DFT results

Formula  Space group  Case  lab value  Theory  Calculated VBM–CBM gap [eV]
delafossite copper aluminum oxide  No. 166  P = 8 GPa  -  revPBE  2.10
NiAs-type nickel(II) sulfide  -  -  band gap 0.15 eV (hexagonal NiAs-type, low-temperature phase, single crystal, optical reflectivity)  HSE03  0.00
zinc selenide  -  uniaxial [001] strain of -2.4%  unstrained ZnSe (cubic, F-43m): band gap 2.67 eV (300 K)  HSE  2.46
c-boron arsenide  -  -  band gap 1.83 eV (zincblende, single crystal, UV-Vis transmission)  GGA-PBE  1.22
zinc blende boron phosphide  -  uniaxial [110] strain of -1.5%  unstrained BP (adamantine, F-43m): band gap 2.0 eV (300 K)  HSE  1.97
ordered Cd0.5Zn0.5Se  No. 115  -  Cd0.5Zn0.5Se (alloy, F-43m): band gap 2.1 eV (experimental value quoted from Adachi's 2009 compilation)  HSE06@PBE  1.72
B3 beryllium selenide  -  -  band gap 4.3 eV (adamantine, 300 K)  GW (G₀W₀@PBEsol)  3.65
zinc-blende AlAs  F-43m  -3% uniaxial strain along [111], other dimensions held  unstrained AlAs (zincblende, F-43m): band gap 2.15 eV (298 K)  GGA-PBE  1.25
wurtzite aluminum antimonide  -  -  AlSb (phase not stated): band gap 1.6 eV (indirect, conduction minimum near X)  LDA  0.99
LiGaSe2  I-42d  -  band gap 3.3 eV (powder, diffuse reflectance)  PBE0  3.90
Cu3Au-type PtCu3  -  uniaxial [001] strain of +2.4%  unstrained PtCu3 (ordered L1_2, Pm-3m): band gap 0 eV (metallic, no gap)  LDA  0.00
rock salt calcium selenide  No. 225  -  band gap 3.85 eV (NaCl type, single crystal, 2 K, indirect, X conduction band to Γ valence band)  GGA-PBE  1.97
zinc oxide  -  uniaxial [0001] strain of -2%  unstrained ZnO (wurtzite, P63mc): band gap 3.4 eV (300 K)  GGA-PBEsol  0.72
rock-salt MgS  Fm-3m  at 15 GPa  -  GW (G₀W₀@PBE)  4.65
Ti3Al  P63/mmc  on the lattice of Ti3Sn  unstrained Ti3Al (P63/mmc): band gap 0 eV (metallic, no gap)  GGA-PBEsol  0.00
Zr2N2S  No. 164  +2% (0001) biaxial strain  Zr2N2S (P63/mmc): optical gap 2.9 eV (film, nanostructure, 99 nm, ellipsometry)  HSE  1.52